How well do first-principles methods describe NaCl-type YbTe?

Lattice thermal conductivity at 300 K. Calculations give 6.97 W/(m K) with Boltzmann equation in the hybrid HSE06, by the Boltzmann equation in HSE06 and 7 W/(m K) with Boltzmann equation in the hybrid HSE06. Experiment gives 2.01 W/(m K) (thermal conductivity, 300 K, lattice part, approximate).

Volume. Calculations give 31.27 Å³/atom with DFT-PBE, 31.88 Å³/atom with SevenNet-0 (machine-learned potential), 30.46 Å³/atom with r²SCAN+D4, 30.02 Å³/atom with vdW-DF3-opt2, 30.29 Å³/atom with SCAN, 32.77 Å³/atom with PBE0, 30.74 Å³/atom with PBE+SOC, 32.77 Å³/atom with hybrid DFT (HSE06), 34.28 Å³/atom with B3LYP, 30.89 Å³/atom with DFT (r2SCAN), 29.2 Å³/atom with DFT-PBEsol, 29.5 Å³/atom with MS2, 28 Å³/atom with DFT (LDA) and 30.23 Å³/atom with rev-vdW-DF2. Measurements give 32.25 Å³/atom (diffraction) and 32.31 Å³/atom (diffraction).

LO phonon. Calculations give 139 cm⁻¹ with hybrid DFT (HSE06), 140 cm⁻¹ with PBE0 and 144 cm⁻¹ with r²SCAN0. Measurements give 145 cm⁻¹ (IR).

Band gap. Calculations give 0.00 eV with PBE+D3, 0.95 eV with hybrid DFT (HSE06), 0.00 eV with r²SCAN+D3, 0.00 eV with DFT-PBE, 0.00 eV with DFT (r2SCAN), 0.99 eV with HSE06+D3, 0.00 eV with TASK, on the r²SCAN+rVV10 structure, 0.00 eV with LAK, 0.61 eV with HSE06 with spin-orbit coupling, on the r²SCAN+rVV10 structure, 2.04 eV with PBE0, 0.00 eV with revTPSS, 1.11 eV with HSEsol, 0.00 eV with DFT-PBEsol and 0.00 eV with DFT (LDA). In the lab it is 1.75 eV (upper end of a quoted experimental range).

Lattice constant a. Calculations give 6.159 Å with DFT-PBEsol, 6.505 Å with vdW-DF2, 6.383 Å with r²SCAN0, 6.242 Å with HSE06+D3, 6.4 Å with hybrid DFT (HSE06), 6.223 Å with r²SCAN+D3, 6.073 Å with DFT (LDA), 6.176 Å with OFR2, 6.313 Å with rVV10, 6.231 Å with rev-vdW-DF2, 6.291 Å with DFT-PBE, 6.4 Å with PBE0, 6.284 Å with r²SCAN-L and 6.274 Å with DFT (r2SCAN). Experiment gives 6.35 Å (powder X-ray diffraction), 6.359 Å and 6.34 Å (NaCl type).

TO phonon. Calculations give 103 cm⁻¹ with hybrid DFT (HSE06), 103 cm⁻¹ with PBE0, 111 cm⁻¹ with DFT-PBE, 121 cm⁻¹ with vdW-DF3-opt2, 116 cm⁻¹ with DFT (r2SCAN), 120 cm⁻¹ with rev-vdW-DF2, 106 cm⁻¹ with r²SCAN0, 118 cm⁻¹ with SCAN, 133 cm⁻¹ with DFT (LDA), 123 cm⁻¹ with r²SCAN+D3, 125 cm⁻¹ with DFT-PBEsol, 123 cm⁻¹ with AM05, 91.8 cm⁻¹ with B3LYP and 110 cm⁻¹ with HSEsol. Measurements give 98 cm⁻¹ (IR).

Bulk modulus. Calculations give 40.9 GPa with r²SCAN0, 44.6 GPa with DFT-PBEsol, 45.8 GPa with vdW-DF-cx, 50 GPa with DFT (LDA), 42.6 GPa with AM05, 37.9 GPa with DFT-PBE, 41.2 GPa with optB88-vdW, 42 GPa with DFT (r2SCAN), 34.8 GPa with vdW-DF2, 41.2 GPa with r²SCANh, 38.1 GPa with hybrid DFT (HSE06), 41.5 GPa with HSEsol, 44.9 GPa with r²SCAN+rVV10 and 38.5 GPa with PBE0. Experiment gives 46 GPa (powder, high-pressure X-ray diffraction).